orthorhombic Li2NiO2 was studied in HSE06, where its calculated band gap equals 3.82 eV.

MgZn2O3 in P3m1 was studied in GGA-PBEsol, where its calculated band gap equals 1.13 eV. In experiments on MgZn2O3 (alloy, P63mc), the band gap is 3.99 eV (film, optical transmission).